Simulation summary

Formula  Space group  System  experiment  Functional  Remark  Theoretical band gap [eV]
orthorhombic GaAu2Sb2  Cmc2_1, no. 36  -  -  DFT-HSE06  -  0.00
rhombohedral InTi2N  R3m, no. 160  -4.5% biaxial strain in the (11-20) plane  unstrained InTi2N (Cr2AlC type, P63/mmc): band gap = 0 eV (a metal, no gap)  DFT-PBEsol  -  0.00
orthorhombic Sn3Cu2Ag2Pd5  Imm2, no. 44  -1.2% uniaxial strain along [001]  -  DFT-HSE06  -  0.00
YPtSiGe  Amm2  -  -  DFT-r2SCAN  -  0.00
Mg2Cd4Se4TeS  Cm  -  -  M06-SX  -  2.10
orthorhombic Al3PtMn2  Pmmm, no. 47  spins parallel  -  DFT-HSE06  -  0.00
Y2OS2  P21/c  -  -  DFT-HSE06  -  3.60
monoclinic Sc4SbTe4  C2/m, no. 12  +2% uniaxial strain along [001], other dimensions held  -  HISS  -  0.00
cubic ordered K0.75Na0.25NbO3  Im-3m, no. 229  -  -  M11  -  8.28
MoW3Te8  Imm2  +1% biaxial strain in the (010) plane  -  LAK  -  0.95
orthorhombic ordered SnS0.75Se0.25  Amm2, no. 38  at 3 GPa  SnS0.75Se0.25 (alloy, orthorhombic, Pnma): smallest direct gap = 1.2 eV (film, UV-Vis transmission)  evGW0@r2SCAN  -  0.23
CsLaSeTe  R3m  on the lattice of CsLaSTe  -  DFT-HSE06  -  2.25
Al5P2AsSb2  P1  -  -  DFT-r2SCAN  -  1.08
orthorhombic ordered Ba0.75Ca0.25Te0.5Se0.5  Ima2, no. 46  -  -  HSE12s  -  2.35
tetragonal Co6MoTa  I4mm, no. 107  -  -  GAM  -  0.00
orthorhombic Cu2CaO3  Pmmn, no. 59  -3% uniaxial strain along [100]  -  PBEsol+DMFT  -  1.72
Ruddlesden–Popper Sr3Ti2O7  I4/mmm  -3% biaxial strain in the (110) plane  unstrained Sr3Ti2O7 (I4/mmm): band gap = 3.44 eV (powder, 295 K, diffuse reflectance)  DFT-HSE06  -  3.39
trigonal CdPb5Se3Te3  P3m1, no. 156  -  -  DFT-HSE06  -  0.99
tetragonal AgYSe2  P-42_1m, no. 113  -  -  HSEsol  -  1.79
hexagonal MgNiCe  P-62m, no. 189  -  -  DFT-r2SCAN  -  0.00
orthorhombic Sn4Mn4YLa2  Immm, no. 71  at 4 GPa  -  HISS  not the ground state  0.00
hexagonal Al3PtRh2Hf3  P-62m, no. 189  -  -  DFT-PBEsol  -  0.00
RbKH2I4  I4  -  -  mBJ  -  4.42
orthorhombic CoMo5Ti2  Pmmm, no. 47  +2% uniaxial strain along [100]  -  DFT-PBEsol  -  0.00
bcc Cu  -  at 2 GPa  Cu (phase not stated) at ambient pressure: band gap = 0 eV (a metal, no gap)  TM  -  0.00
Ca2CdPBi  Cmc21  -  -  DFT-HSE06  -  0.79
orthorhombic Sn2CoMg  Cmcm, no. 63  -  -  PBEsol+DMFT  -  0.00
Ba3SrCu4O8  Cm  +2% biaxial strain in the (010) plane  -  PBEsol+U+D3(BJ)  -  0.00
TiPd2  I4/mmm  -1.5% uniaxial strain along [100]  -  TASK  -  0.00
trigonal Sn4NbS8Se2  P3m1, no. 156  +4.5% shear strain between [11-20] and [0001]  -  rev-vdW-DF2  -  0.00
cubic Ga6Ba4O12S  I-43m, no. 217  -  -  DFT-r2SCAN  -  2.71
tetragonal InMn2Ta  P4/mmm, no. 123  no spin  -  DFT-PBEsol  -  0.00